Simulation summary

K2Mn3Cl8 (space group C2/m) | r2SCAN+U+rVV10 | heat of formation -1.83 eV/atom
molybdomenite (lead(II) selenite) | r2SCAN+rVV10 | heat of formation -1.16 eV/atom; vs measured: formation enthalpy = -127.3 kcal/mol (298 K)
La₂ZnO₄ (lanthanum zinc oxide) (space group Pnma) | DFT (r2SCAN) | heat of formation -3.06 eV/atom
CoSn2 (space group I4/mcm) | DFT (r2SCAN) | heat of formation 0.11 eV/atom
hexagonal Li2O2 (space group P63/mmc) | DFT (r2SCAN) | heat of formation -1.53 eV/atom; vs measured: formation enthalpy = -634.3 kJ/mol, or -1.644 eV/atom (298.15 K)
aluminium oxyfluoride (AlOF) (space group Pnma) | DFT (r2SCAN) | heat of formation -3.52 eV/atom
Nb₂Cs₅S₄Br₉ (space group Immm) | r2SCAN+rVV10 | heat of formation -1.55 eV/atom
Sc₈InS₄ (scandium indium sulfide) (space group I4/m) | DFT (r2SCAN) | heat of formation -1.34 eV/atom
MgHg₂Te₃ (magnesium mercury telluride) (space group Cmc2₁) | r2SCAN+rVV10 | heat of formation -0.43 eV/atom
YZr₅O₁₂ (yttrium zirconium oxide) (space group P1) | DFT (r2SCAN) | heat of formation -3.58 eV/atom
TiSmO₃Cl (space group C2/m) | DFT (r2SCAN) | heat of formation -3.38 eV/atom
xenotime ytterbium orthophosphate | DFT (r2SCAN) | heat of formation -3.08 eV/atom; vs measured: formation enthalpy = -1937 kJ/mol (powder, 298 K, oxide-melt drop solution calorimetry)
Zr3SnO8 (space group I-42m) | DFT (r2SCAN) | heat of formation -3.22 eV/atom
Ca₂In₂O₅ (calcium indium oxide) (space group Ima2) | DFT (r2SCAN) | heat of formation -2.38 eV/atom
olivine-type YNaGeO₄ | DFT (r2SCAN) | heat of formation -2.69 eV/atom
Hg4Te2SeS (space group I-42m) | r2SCAN+rVV10 | heat of formation -0.17 eV/atom